Calculated properties

formula	symmetry	case	measured	method	remark	result
rhombohedral SrPdCl6	R-3, No. 148	-	-	GGA-PBEsol	-	total (electronic + ionic) dielectric constant 8
monoclinic InAlSe2	Cm, No. 8	-	-	GGA-PBEsol	-	cell volume per atom 26 Å3/atom
orthorhombic LuScS2BrCl	Pmm2, No. 25	-	-	DFT-LDA	without LO-TO splitting	ω_max(Γ) 341 1/cm
Mg3BN3	P4/mmm	-2% biaxial strain in the (001) plane	-	rVV10	-	strain energy 8.307 meV per atom; mean biaxial stress (tension positive) -6.056 GPa
orthorhombic InSbS3	Cmc21, No. 36	-	-	r²SCAN+D3(BJ)	-	lowest optical-branch frequency at the BZ center (negative for an imaginary mode) 29.48 1/cm
tetragonal CaZr2Ir2	I4/mmm, No. 139	-	-	PET-OMat-S (machine-learned potential)	-	cell volume per atom 23 Å3/atom
triclinic MgBi4O8	P-1, No. 2	-2% biaxial strain in the (001) plane	-	MS1	-	calculated band gap 1.3 eV
rhombohedral SrCO3	R3m, No. 160	+1% uniaxial strain along [1-100]	unstrained SrCO3 (Pnma): highest zone-centre phonon 1546 cm⁻¹ (298 K, Raman spectroscopy)	HSE12s	without LO-TO splitting	ω_max(Γ) 1525 1/cm
trigonal TeAsI	P3m1, No. 156	-	-	DFT-LDA	-	formation energy from the elements -0.3 eV per atom
rhombohedral CoWF6	R-3, No. 148	-	-	r²SCAN	-	net magnetization 0.1 μB per atom
triclinic CsSnGaF6	P1, No. 1	-3.6% uniaxial strain along [001], other dimensions held	-	CAM-B3LYP	doubtful: this method may have relaxed the cell to another structure than the given one	calculated min. direct gap 9.162 eV
monoclinic Li2YAlSe2S2	C2, No. 5	-	-	r²SCAN0	-	cell volume per atom 24 Å3/atom
hexagonal Xe	P63/mmc, No. 194	at 3 GPa	-	rVV10	-	lowest optical-branch frequency at the BZ center (negative for an imaginary mode) 40.70 1/cm
hexagonal CsZnSb	P-6m2, No. 187	-	-	r²SCAN	-	hole eff. mass (directional harmonic avg.) 0.135 mₑ
K4PtP2S8	P-1	-	-	HSE	without LO-TO splitting	ω_max(Γ) 608 1/cm
triclinic Si5Ge3	P1, No. 1	-	-	MS-PBEl	-	calculated band gap 0.0 eV
tetragonal HfMoNiSi2	I-4m2, No. 119	-	-	rVV10	-	near-Fermi-level density of states (DOS, window half-width ≈ 0.2 eV) 0.741 states/eV per atom
wolframite NiWO4	-	+1% biaxial strain in the (001) plane	unstrained NiWO4 (P2/c): volume 10.65 Å³/atom (diffraction)	GGA-PBEsol	not the ground state	cell volume per atom 11 Å3/atom
hexagonal TiCuPt	P63/mmc, No. 194	-	-	optB88-vdW	doubtful: it includes the strain energy of another functional's geometry	formation energy from the elements -0.6 eV per atom
monoclinic LaYGaGe	C2, No. 5	-	-	r²SCAN+SOC	-	near-Fermi-level density of states (DOS, window half-width ≈ 0.4 eV) 0.665 states/eV per atom
rhombohedral Ge2Sn3	R3m, No. 160	+4.5% biaxial strain in the (0001) plane	-	PET-OMAD-S (machine-learned potential)	-	strain energy 32.28 meV per atom; mean biaxial stress (tension positive) 3.606 GPa
monoclinic Ca2Cd3Se4Te	Cm, No. 8	+0.75% uniaxial strain along [100]	-	GGA-PBEsol	-	lowest optical-branch frequency at the BZ center (negative for an imaginary mode) 30.82 1/cm
tetragonal Au2Cu2SnSb	I4mm, No. 107	-	-	MACE-MPA-0 (machine-learned potential)	-	formation energy from the elements -0.1 eV per atom
NaYAs2O7	C2	-	-	r²SCAN	-	longest As bond length in the first coordination shell 1.757 angstrom